In the lab, Nb2CAs (P63/mmc) shows a bulk modulus of 224 GPa (MAX phase). At the r2SCAN, Reuss's bound at 300 K level, Nb2CAs MAX phase [P63/mmc] shows a B$_{0}$ of 208 GPa.

In the lab, BN (F-43m) shows a zone-centre TO phonon of 1055 cm⁻¹ (cubic, polycrystal, Raman scattering). At the HSE06 level, zinc blende BN shows a TO(Γ) frequency of 1082 1/cm.

As measured, Zn2In2S5 (R3m) has a band gap of 2.5 eV (IIIa, 300 K, direct, E perpendicular to c, reflection). At the HSE06 level, the zinc indium sulfide Zn$_{2}$In$_{2}$S$_{5}$ [R3m, rhombohedral] shows a computed E$_{g}$ (direct) of 0.78 eV.

According to r2SCAN+D3, Os$_{2}$RbO$_{6}$ beta-pyrochlore (remark: in its own antiferromagnetic order) has a magnetic moment of 0.00 μ_B/atom.

Experiment gives CrF2 (P21/c) a formation enthalpy of -757 kJ/mol, or -2.62 eV/atom (298 K). At the r2SCAN+D4 level, the chromium fluoride CrF$_{2}$ [P2$_{1}$/c, monoclinic] shows a heat of formation of -2.73 eV per atom.

At the r2SCANh level, Ni$_{2}$YB$_{2}$C [I4/mmm, tetragonal] shows a heat of formation of -0.55 eV per atom.

As measured, K (Im-3m) has a C44 of 1.88 GPa (bcc, single crystal, 295 K, adiabatic). According to rVV10, bcc K has a C$_{33}$ of 4.7 GPa, a C$_{44}$ of 2.9 GPa and a C$_{66}$ of 2.9 GPa.

Experimentally, NbBr5 (phase not stated) has a band gap of 2.0 eV. According to HSE06, the niobium bromide NbBr$_{5}$ [P$\bar{1}$, triclinic] (geometry from r2SCAN plus rVV10 nonlocal correlation) has a computed energy band gap of 2.41 eV.

According to r2SCAN+D4, rock salt BaS has a C$_{33}$ of 102 GPa, a C$_{44}$ of 19.0 GPa and a C$_{66}$ of 19.0 GPa.

In the lab, Fe2O3 (R-3c) shows a formation enthalpy of -824.2 kJ/mol, or -1.708 eV/atom (haematite, 298.15 K). At the BEEF-vdW level, hematite (Fe$_{2}$O$_{3}$) shows a heat of formation of -1.33 eV per atom.

As measured, AlLiSi2O6 (C2/c) has a bulk modulus of 123.5 GPa (spodumene, single crystal, 298 K, adiabatic). According to RPBE, spodumene (AlLiSi$_{2}$O$_{6}$) has a B$_{0}$ of 117 GPa.

Experiment gives Cu3SbSe4 (I-42m) a formation enthalpy of -178.6 kJ/mol (powder, 298 K, EMF). At the r2SCAN+D4 level, permingeatite (Cu$_{3}$SbSe$_{4}$) shows a heat of formation of -0.22 eV per atom.